{"formula": "post-perovskite CaPtO3", "xc": "r²SCAN+rVV10", "volume [Å³ per atom]": 11, "experiment": "volume 11.40 Å³/atom (diffraction)"}